Simulation summary

At the r2SCANh level, Sb₃O₄I (P4/mmm) shows a calculated bandgap energy of 1.51 eV.

According to hybrid DFT (HSE06), PtPd₂Al (P4/mmm) (at the lattice parameters of PtPd₂In) has a calculated bandgap energy of 0.00 eV.

According to DFT (LDA), WTa₂VC₃ (R3m) has a calculated bandgap energy of 0.00 eV.

According to hybrid DFT (HSE06), Mg₂HgZn₂O₅ (R3m) has a calculated bandgap energy of 1.25 eV.

According to vdW-DF-cx, ordered AlAs₀.₅Sb₀.₅ (R3m) (-0.5% [112̄0] uniaxial strain) has a calculated bandgap energy of 0.54 eV.

According to hybrid DFT (HSE06), Ga₂Al₂PAs₃ (Fmm2) ((001) biaxial strain, ε = -1.5%) has a calculated bandgap energy of 1.86 eV.

At the hybrid DFT (HSE06) level, CaZn₂GeSi (I4̄m2) shows a calculated bandgap energy of 0.00 eV.

As measured, Cu3TaSe4 (P-43m) has a band gap of 2.43 eV (powder, optical absorption). At the hybrid DFT (HSE06) level, Cu3TaSe4 (P-43m) shows a calculated bandgap energy of 1.20 eV.